Calculated properties

tetragonal Mo3 Nb1 (space group P42/mmc, tetragonal) by r²SCAN => ρ_calc 9.624 g cm⁻³, average nearest-neighbor distance 2.612 angstrom, cell length a 5.076 angstrom, c 5.100 angstrom, average distance from the Mo site to its first coordination shell 2.920 angstrom
MgZn2SeTe2 (space group Imm2) by r²SCAN+D3(BJ) => average electronic part of the relative permittivity 6.435, directionally averaged long-wavelength refractive index 2.537
tetragonal Cr1 Li8 (space group I4/mmm, tetragonal), with the lattice vectors of CrAu8 by r²SCAN (remark: without LO-TO splitting) => maximum zone-center phonon frequency (no LO-TO splitting) 378 cm^-1
cubic Fe1 Ga1 Rh1 Zr1 (space group F-43m, cubic), (001) plane strained biaxially by +0.75% by HSEsol => lowest q = 0 optical phonon frequency ν_opt (minus sign if imaginary) 193.6 cm^-1
monoclinic Hf1 O2 (space group C2/m, monoclinic) by r²SCAN (remark: doubtful: two programs disagree under PBEsol) => cell length a 6.068 angstrom, unit-cell parameter b 8.866 angstrom
ZrS (space group P4/nmm) by vdW-DF3-opt1 => average volume per atom 17.6 Å³ per atom; vs experiment: volume 19.88 Å³/atom (diffraction)
rhombohedral Br6 Cd1 Na2 Sn1 (space group R3, rhombohedral) by r²SCAN => elastic-constant Debye temperature TD 154.8 K
MgLaGe2 (space group P4/mmm) by optB88-vdW => theoretical VBM–CBM gap 0.00 eV